Computed values

According to PBEsol, orthorhombic Hf4Ir4Co2Ni2Al3Ga (Fmm2) has a D(E) averaged from about 0.4 eV below to about 0.4 eV above EF of 0.528 states/eV per atom, a degree of spin polarisation around EF of 8.70 %, a maximum local spin moment of 1.008 Bohr magnetons and an excess enthalpy over a mechanical mixture of P-4m2 Hf2Ir2CoNiAl2 and P-4m2 Hf2Ir2CoNiGa2 of -1.450 meV/atom.
According to r2SCAN+D3(BJ)-ATM, tetragonal SnTeS (P42mc) has a mean atomic volume of 31.2 Å3/atom.
According to r2SCAN, rhombohedral BaMoO3 (R-3m) has a lattice constant a of 5.712 Å and a lattice parameter c of 6.993 Å.
At the HSE06 level, tetragonal Ta2MnFe (P4/mmm) shows a D(E) averaged from about 0.2 eV below to about 0.2 eV above EF of 0.424 states/eV per atom, a degree of spin polarisation around EF of 64.54 % and a maximum local spin moment of 2.039 Bohr magnetons.
At the r2SCAN level, a gallium-on-silicon substitution (Ga_Si) (site 2 of 2) in tetragonal CaZrMn4Si4 (P4/mmm) (1 in 16) (remark: doubtful: the average over energy may be far from the value at the Fermi level itself, and can even change the other way) shows a degree of spin polarisation around EF of -32.25 %.
At the PBEsol level, a (001) thin film of CuBiO3 (about 13 Å thick (on the ordered crystal's own axes), with Sb for the outermost Bi) shows a CBM depth below vacuum of 5.66 eV.
At the optB88-vdW level, a neutral platinum-on-magnesium antisite defect (Pt_Mg) in orthorhombic MgSc3Pt2 (Pmc21) (24-atom cell, from the pure elements) (remark: doubtful: it includes the strain energy of another functional's geometry) shows an E_form of -0.50 eV.
According to HSE06, an arsenic-on-sulfur substitution (As_S) (site 1 of 3) in monoclinic MgZn5S3Se3 (Pm) (1 in 6) has a calculated largest gap near EF of 1.875 eV and a calculated energy gap between occupied and unoccupied states of 0.000 eV.
According to r2SCAN, a neutral germanium-on-tellurium antisite defect (Ge_Te) in hexagonal Sc10Ge3Te3 (P-62m) (32-atom cell) has an avg. 1NN radial relaxation around the defect (+ outward, − inward) of -0.066 Å and a greatest distance moved by any host atom of 0.100 Å.
At the r2SCAN+SOC level, a neutral chlorine-on-copper antisite defect (Cl_Cu) in tetragonal La5Cu4P4O4Cl2 (I4/mmm) (38-atom cell, from the pure elements) (remark: doubtful: it includes the strain energy of another functional's geometry) shows an E_form of 0.68 eV.
According to LDA, orthorhombic Cu3AuAg2In4Sn2 (Fmm2) has a D(E) averaged from about 0.4 eV below to about 0.4 eV above EF of 0.333 states/eV per atom and an excess enthalpy over a mechanical mixture of P-4m2 Au2AgIn2Sn and P-4m2 Cu2AgIn2Sn of 2.329 meV/atom.
According to r2SCAN, triclinic YScAg4 (P-1) has a D(E) averaged from about 0.4 eV below to about 0.4 eV above EF of 0.386 states/eV per atom.
According to SOGGA, a neutral Mo-on-Ta antisite in Ta2Mo3 (I4/mmm) (25-atom cell, Mo-rich) (remark: doubtful: it includes the strain energy of another functional's geometry) has an E_form of -0.03 eV.
At the LDA level, monoclinic NiC2N2SeS (Cm) shows a maximum local spin moment of 1.029 Bohr magnetons and an excess enthalpy over a mechanical mixture of C2/m NiC2N2S2 and C2/m NiC2N2Se2 of 2.167 meV/atom.
At the PBEsol level, the (110) surface of chalcopyrite CuGaSe2 (I-42d) (5.9 Å film) shows a surface formation energy of 0.40 J m-2.
According to HSE06, a sheet of MoTe2 (P-6m2) (2 layers) has a CBM depth below vacuum of 3.73 eV. Measurements on MoTe2 (P63/mmc) find an electron affinity of 4.14 eV (film, 5.6 nm, UPS valence edge combined with the Tauc gap).
According to PBEsol, a titanium-on-hafnium substitution (Ti_Hf) in cubic HfMoFe4 (F-43m) (1 in 4) has a D(E) averaged from about 0.4 eV below to about 0.4 eV above EF of 1.402 states/eV per atom, a degree of spin polarisation around EF of -1.27 %, a cell spin magnetic moment of 14.28 Bohr magnetons and a maximum local spin moment of 1.252 Bohr magnetons.
According to r2SCAN+D3(BJ), Ir2AuZn3 (P2/m) has a D(E) averaged from about 0.4 eV below to about 0.4 eV above EF of 0.200 states/eV per atom.
At the PBEsol level, the neutral nickel vacancy (V_Ni) in tetragonal Rh5PtNi2 (I4/mmm) (32-atom cell) shows a D(E) averaged from about 0.4 eV below to about 0.4 eV above EF of 1.490 states/eV per atom, a degree of spin polarisation around EF of -12.62 %, a cell spin magnetic moment of 13.57 Bohr magnetons and a maximum local spin moment of 0.852 Bohr magnetons.
According to r2SCAN+rVV10, the neutral manganese vacancy (Vac_Mn) in trigonal V3MnGa2C2 (P3m1) (32-atom cell) (remark: doubtful) has a cell spin magnetic moment of 8.007 Bohr magnetons.
At the HSE06 level, a neutral S vacancy in UPS (P4/nmm) (24-atom cell) shows a cell spin magnetic moment of 19.59 Bohr magnetons and a maximum local spin moment of 2.207 Bohr magnetons.
According to PBEsol, Gd2BiO2 (Fmmm) has a mean atomic volume of 20.2 Å3/atom.
According to HSE06, orthorhombic MgCdHg6Se8 (Amm2) has a calculated largest gap near EF of 0.372 eV and a calculated energy gap between occupied and unoccupied states of 0.372 eV.
At the PBE0-1/3 level, a gallium-on-lithium substitution (Ga_Li) in rhombohedral lithium niobate (R3c) (1 in 8) (remark: doubtful: the moment doesn't fit the electron count, so bands are partly filled on this k-mesh) shows a calculated largest gap near EF of 4.852 eV, a calculated energy gap between occupied and unoccupied states of 0.000 eV, a cell spin magnetic moment of 0.750 Bohr magnetons and a maximum local spin moment of 0.201 Bohr magnetons. In experiments on undoped LiNbO3 (R3c), the band gap is 4.0 eV (approximate).